At the LDA level, B1 BaS (P = 1.5 GPa) shows a volume of 30.2 Å³/atom. Measurements on BaS (Fm-3m) at ambient pressure find a volume of 32.58 Å³/atom (diffraction).
According to GFN1-xTB (tight binding), tetragonal PtS (-2% (001) biaxial strain) (remark: doubtful: it relaxed to a cell whose proportions differ from the given one's by over 8%) has a volume of 18.3 Å³/atom. Experimentally, unstrained PtS (P42/mmc) has a volume of 18.36 Å³/atom (diffraction).
According to Stillinger-Weber (force field), zinc-blende CdTe (space group #216) (+2% (001) biaxial strain) has a volume of 35.2 Å³/atom. Experimentally, unstrained CdTe (F-43m) has a volume of 34.01 Å³/atom (diffraction).
At the r²SCAN level, YAlN2 (space group P4/nmm) shows a volume of 12.0 Å³/atom.
According to PBEsol, sphalerite ZnSe (uniaxial strain ε = -1% along [001]) has a volume of 22.3 Å³/atom. Experiment gives unstrained ZnSe (F-43m) a volume of 22.55 Å³/atom (diffraction).
At the CHGNet 0.3.0 (machine-learned potential) level, KTaO3 (space group #221) shows a volume of 13.1 Å³/atom. When it is measured, the volume is 12.69 Å³/atom (298 K, diffraction).
According to PET-OMAD-S+D3(BJ) (machine-learned potential), tetragonal CsAuBr3 perovskite (space group I4/mmm) has a volume of 30.3 Å³/atom.
At the PBEsol level, D022 NbAl3 shows a volume of 15.7 Å³/atom.
At the PBEsol level, fluorite-type SrCl2 (space group Fm-3m) (at 4.5 GPa) shows a volume of 25.1 Å³/atom. In the lab, SrCl2 (Fm-3m) at ambient pressure shows a volume of 28.30 Å³/atom (diffraction).
According to optB88-vdW, CsCl-type RhIn (space group #221) has a volume of 17.2 Å³/atom. Experimentally, it has a volume of 16.32 Å³/atom (diffraction).
According to EAM (force field), Ta2W3 (space group #166) has a volume of 16.6 Å³/atom.
At the PBEsol level, Al3NP2 (space group #156) (-1.6% (11-20) biaxial strain) shows a volume of 16.5 Å³/atom.